Compound, Space group, System, Method, Remark, Result, measured
ZrMoN2, Pmmn, on the lattice of ZrTiN2, DFT-HSE06, -, "near-Fermi-level density of states (DOS, window half-width ≈ 0.2 eV) 0.476 states/eV per atom", -
tetragonal CuMoTi, "P4/nmm, tetragonal", -1.5% equibiaxial strain in (100), EAM (force field), -, atomic volume 15.0 Å³/atom, -
Zn2SnSiAs4, I-4, -, DFT-PBEsol, without LO-TO splitting, highest-frequency Γ mode without LO–TO splitting 371 cm^-1, -
monoclinic Sn4Ni3, "C2/m, monoclinic", under an applied pressure of 15 GPa, DFT-PBEsol, without LO-TO splitting, highest-frequency Γ mode without LO–TO splitting 298 cm^-1, -
cubic InIrTiSr, "F-43m, cubic", -, DFT-PBEsol, doubtful, static dielectric constant ε0 62.2, -
Ti2IrB2, P4/mbm, -, rMS-RPBEl, -, atomic volume 11.1 Å³/atom, -
orthorhombic NaC (sodium carbide), "Immm, orthorhombic", -, DFT-HSE06, -, E_form 0.19 eV per atom, "NaC (I41/acd): formation enthalpy = 8.59 kJ/mol (at 298 K, from a table of selected values)"
monoclinic Au2ThK2Te4, "C2/m, monoclinic", -, MS0, -, atomic volume 35.0 Å³/atom, -
zinc-blende cadmium(II) oxide, -, -, DFT-r2SCAN, doubtful: the gap is so narrow that the bands may be crossed or inverted, theoretical VBM–CBM gap 0.04 eV, CdO (Fm-3m): optical gap = 2.3 eV (undoped)
orthorhombic Zn2SiO4 (zinc silicate), "Cmmm, orthorhombic", -, CAM-B3LYP, -, atomic volume 9.7 Å³/atom, Zn2SiO4 (R-3): volume = 12.42 Å³/atom (diffraction)
chalcopyrite SnMgAs2, -, -, DFT-r2SCAN, -, density 4.402 g/cm3; mean nearest-neighbour distance 2.617 Å; length of lattice vector a 6.087 Å; lattice constant c 11.93 Å; average bond length from Sn to its 4 closest atoms 2.619 Å, -
orthorhombic CuPt4Ta3, "Pmmm, orthorhombic", at the lattice parameters of Ta3Ru4Cu, HISS, -, theoretical VBM–CBM gap 0.00 eV, -
tetragonal Al8CoNb2, "P4/mmm, tetragonal", -, MACE-MPA-0 (machine-learned potential), -, lowest zone-center optical phonon frequency (negative if imaginary) 104.5 cm^-1, -
cubic PbFeRuZr, "F-43m, cubic", -, AM05, -, lowest zone-center optical phonon frequency (negative if imaginary) 165.5 cm^-1, -
tetragonal Al5HfTaTi, "P4/mmm, tetragonal", -, PET-OMat-S (machine-learned potential), -, lowest zone-center optical phonon frequency (negative if imaginary) 102.9 cm^-1, -
cubic MnTiBa2O6, "Fm-3m, cubic", -, HISS, not the ground state, GH 132.1 GPa; Young's modulus E in the Hill approximation 324.1 GPa; C11 334.4 GPa; C12 129.9 GPa; C44 156.7 GPa; maximum local spin moment 2.795 μ_B, -
rhombohedral W3V2Ta2, "R-3m, rhombohedral", -, DFT-PBEsol, -, bulk modulus 252 GPa, -
orthorhombic Zn4STe3, "Pmm2, orthorhombic", -, PET-MAD-S 1.6 (machine-learned potential), -, E_form -0.67 eV per atom, -
tetragonal BiPb2Au2Sb, "P-4m2, tetragonal", -, PET-OMAD-S (machine-learned potential), -, highest Γ-point phonon frequency of the simulation cell 113.3 cm^-1; ΔE_mix vs. F-43m AuPbSb and F-43m AuPbBi -3.018 meV/atom, -
tetragonal NiLaGe, "I4_1md, tetragonal", -, PET-OMat-S (machine-learned potential), -, GH 23.30 GPa; Young's modulus E in the Hill approximation 64.04 GPa; C11 110.2 GPa; C12 61.16 GPa; C13 76.77 GPa; C33 120.7 GPa, -
monoclinic Tl3InP2Bi2, "C2, monoclinic", -, DFT-HSE06, -, atomic volume 32.8 Å³/atom, -
orthorhombic Al3PtWTi, "Amm2, orthorhombic", -, DFT-HSE06, -, Debye temperature from elastic constants 409.0 K, -
IrPt2Al2, P-3m1, -, PET-OMAD-S (machine-learned potential), -, E_form -0.76 eV per atom, -
rhombohedral CaSrNCl, "R3m, rhombohedral", -, DFT (LDA), doubtful: it includes the strain energy of another functional's geometry, ΔE (vs. P63mc phase) -4.95 meV/atom, -
tetragonal Sn2PtFeNb2, "I-42d, tetragonal", -, PET-OMat-S (machine-learned potential), without LO-TO splitting, highest-frequency Γ mode without LO–TO splitting 264 cm^-1, -
Hf3SnO8, P-43m, -, DFT-HSE06, -, theoretical VBM–CBM gap 5.76 eV, -
hexagonal Ag5La, "P6/mmm, hexagonal", -, r2SCAN+D3(BJ), -, "near-Fermi-level density of states (DOS, window half-width ≈ 0.2 eV) 0.582 states/eV per atom", -
Cu8Ag, I4/mmm, -, GFN1-xTB (tight binding), -, GH 20.71 GPa; Young's modulus E in the Hill approximation 57.20 GPa; C11 114.9 GPa; C12 56.79 GPa; C13 69.36 GPa; C33 98.42 GPa, -
hexagonal Zn2Cs2AsSb, "P-6m2, hexagonal", -, DFT-HSE06, -, theoretical VBM–CBM gap 0.33 eV, -
trigonal Nb3HfSi2C6, "P3m1, trigonal", at the lattice parameters of HfTi3Si2C6, DFT-r2SCAN, -, theoretical VBM–CBM gap 0.00 eV, -
orthorhombic Mo7Ta, "Cmmm, orthorhombic", -, r2SCAN+D3(BJ)-ATM, -, atomic volume 15.8 Å³/atom, -
tetragonal TaGe2 (tantalum digermanide), "P4/nmm, tetragonal", -, DFT-r2SCAN, -, theoretical VBM–CBM gap 0.00 eV, "TaGe2 (C40, P6222): band gap = 0 eV (a metal, no gap)"